Computed values

Calculations on guyanaite (chromium oxide hydroxide) (Pmn2<sub>1</sub>) with r2SCAN+U yield a compression modulus of 182 GPa. As measured, it has a bulk modulus of 191 GPa (300 K, synchrotron X-ray diffraction to 6.2 GPa).
Calculations on V(OH)<sub>2</sub> (P-3m1) with r2SCAN+U yield a ρ of 3.37 g/cc and an energy relative to competing phases of 76 meV per atom.
With r2SCAN, we obtain for the Ti-Au-Ga compound Ti<sub>2</sub>AuGa (Pmm2) an E<sub>form</sub> of -0.49 eV per atom.
Calculations on the yttrium vanadium telluride Y<sub>2</sub>VTe<sub>5</sub> (Cmcm) with r2SCAN+rVV10 yield an E<sub>form</sub> of -1.18 eV per atom.